Simulation summary

- Al$_2$MgO$_4$ spinel: GGA-PBEsol ⟨ε$_∞$⟩ 3.084, direction-averaged n(0) 1.756, birefringence (n$_e$ − n$_o$) 0.000; vs experiment: electronic permittivity 2.77 (300 K, infrared reflectance), refractive index 1.727 (spinel, single crystal, at 589 nm)